Simulation summary

compound  symmetry  system  method  remark  result  experiment
Al2NP  R3m, rhombohedral  neutral V_N defect, supercell of 28 atoms  PBEsol  doubtful: the moment doesn't fit the electron count, so bands are partly filled on this k-mesh  computed energy gap between occupied and unoccupied states 0.000 eV  -
Ni2B  I4/mcm  (100) surface, 4.9 Å film  LDA  -  E_surf 3.3 J/m2  -
TaZrCN  P4/mmm, tetragonal  O_N defect, 1 in every 8 substituted  PBEsol  -  density of states within about 0.4 eV of the Fermi energy 0.326 states/eV per atom  -
ScNbB2  Pmn21, orthorhombic  (100) facet, thickness t = 9.5 Å  MACE-MPA-0 (machine-learned potential)  -  E_surf 2.3 J/m2  -
NbWS2Te2  Cm  sheet, 1 layer  r2SCAN+D3(BJ)  -  formation energy -0.6 eV atom⁻¹  -
YGa4AlN6  Cm, monoclinic  neutral Al_i defect, 36-atom supercell, elemental reference states  PET-OMat-S (machine-learned potential)  -  E_f 5.5 eV  -
Bi2SbTe3  P3m1, trigonal  neutral V_Bi defect (site 3 of 4), 36-atom supercell, elemental reference states  PET-OMat-S+D3(BJ) (machine-learned potential)  -  E_f 1.5 eV  -
vacancy-ordered double perovskite Cs2PbCl6  Fm-3m  (111) surface, 12.5 Å film  PBE  -  CBM depth below vacuum 5.4 eV  -
SiO2  Ima2  -  HSE06@PBE  -  computed widest gap in the density of states around EF 7.399 eV; computed energy gap between occupied and unoccupied states 7.399 eV  SiO2 (P3221): optical gap 8.5 eV (the onset of absorption, not the exciton's peak, at 80 K, by optical absorption, on a single crystal)
skippenite (Bi2Se2Te)  R-3m, rhombohedral  2D slab, 1-layer slab  PBE+D3(BJ)  -  formation energy -0.2 eV atom⁻¹  -
ordered MoS1.25Te0.75  P3m1, trigonal  -  LDA  -  computed energy gap between occupied and unoccupied states 0.000 eV  -
SnCu  -  (10-10) slab, ~11 Å thick  RPBE  -  computed energy gap 0.0 eV  -